Calculated properties

BEEF-vdW predicts that wolframite-type WNiO4 (remark: not the ground state) has a formation energy per atom of -1.71 eV/atom. Experimentally, it has a formation enthalpy of -1.947 eV/atom.
r²SCAN predicts that Nb3HfC2N2 (space group P3m1) has a phonon contribution to the basal-plane electrical resistivity at room temperature of 68.22 μΩ·cm, a 300 K lattice-scattering resistivity along c of 76.92 μΩ·cm, an EPC constant λ of 0.756 and a conduction-electron mean free path at room temperature of 2.336 nm.
r²SCAN gives Al4P2AsSb (space group P3m1) a mass per unit volume of 3.285 g/cc, a mean nearest-neighbour (NN) spacing of 2.427 Å, a lattice constant a of 4.017 Å, a lattice constant c of 13.26 Å and an average of the 4 shortest interatomic distances from the Al site of 2.472 Å.
r²SCAN+D3(BJ) predicts that PdAu2Zn2 (space group R-3m) (-0.5% biaxial strain in the (0001) plane) has an electronic DOS in a window of about ±0.2 eV centered on the Fermi energy of 0.203 states/eV per atom, an E_strain of 0.683 meV atom⁻¹ and a mean biaxial stress (tension positive) of -1.353 GPa.
r²SCAN predicts that NH4I (space group Imm2) (remark: without LO-TO splitting) has an ω_max(Γ) of 3433 cm-1.
HSEsol predicts that PdZnAs (space group F-43m) has an electronic DOS in a window of about ±0.4 eV centered on the Fermi energy of 0.287 states/eV per atom.
rev-vdW-DF2 gives Ga3NAs2 (space group P3m1) an electronic DOS in a window of about ±0.2 eV centered on the Fermi energy of 0.100 states/eV per atom.
WC gives YAgTe2 (space group R3m) (remark: doubtful: it includes the strain energy of another functional's geometry) a formation energy per atom of -0.62 eV/atom.
HSE06 gives Co2HfGa (space group P4/mmm) (+3% biaxial strain in the (001) plane, other dimensions held) a min. optical phonon freq. at Γ (imag. as negative) of 93.00 cm-1.
PET-OMAD-S (machine-learned potential) predicts that HgK2GeSe4 (space group I-42m) has a formation energy per atom of -0.70 eV/atom.
r²SCAN predicts that Au2LiNaF8 (space group C2/m) (+3.6% isotropic strain within the (001) plane) has an E_strain of 7.618 meV atom⁻¹ and a mean biaxial stress (tension positive) of 2.220 GPa.
r²SCAN predicts that GeSiC2 (space group P-4m2) (at 5 GPa) has a relative volume change of -2.256 %.
MACE-MPA-0+D3(BJ) (machine-learned potential) predicts that Cs2P2SO5 (space group Imm2) has an atomic volume of 23.1 Å³ per atom.
GLLB-SC predicts that ZnBeS2 (space group Pmc21) has a hole effective mass (harmonic mean over directions) of 0.634 mₑ.
r²SCAN predicts that Na2CsSbSeS3 (space group Cm) has a mass per unit volume of 3.195 g/cc, a mean nearest-neighbour (NN) spacing of 2.629 Å, a lattice constant a of 8.973 Å, a unit-cell edge length b of 10.35 Å, a lattice constant c of 6.913 Å and a β (conventional cell) of 129.6 degrees.
PBEsol predicts that KHBr2 (space group R-3m) (-3.6% axial strain along [1-100] at fixed cross-section) (remark: without LO-TO splitting) has an ω_max(Γ) of 1008 cm-1.